DFT results

Crystal & Symmetry & Case & Functional & Result & experimental value \\
\hline
AlMg$_{2}$NaS$_{4}$ & I$\bar{4}$2m & +2.4% biaxial strain in the (100) plane, other dimensions held & HSE06+BSE & index of refraction at 589 nm (excitons included) 2.252 & - \\
CaSr$_{2}$BaSe$_{4}$ & Cmmm & - & mTASK & theoretical minimum direct band gap 3.982 eV & - \\
CdSe & P6$_{3}$/mmc & - & PBEsol & V/N 22.6 Å3/atom & CdSe (P63mc): volume = 28.05 Å³/atom (diffraction) \\
GaHf$_{2}$C & R$\bar{3}$m & +0.75% uniaxial strain along [11-20] & HSE06 & theoretical bandgap energy 0.00 eV & - \\
KRbMg3GeP4 & P2 & -1.2% uniaxial strain along [001] & PET-MAD-S 1.6+D3(BJ) (machine-learned potential) & V/N 24.3 Å3/atom & - \\
HgSrKSb & F$\bar{4}$3m & - & r2SCAN & m$_{e}$* 0.22 m_0 & - \\
GaCoIrSc & F$\bar{4}$3m & - & r2SCAN & density of states within about 0.2 eV of the Fermi energy 0.225 states/eV per atom; ⟨v$_{F}$⟩ 3.150 10⁵ m/s; free-carrier plasma energy averaged over all directions 2.251 eV; orientationally averaged ρλ figure of merit 50.35 10⁻¹⁶ Ω m² & - \\
BiInCdMg & Pmmm & - & LDA & V/N 24.0 Å3/atom & - \\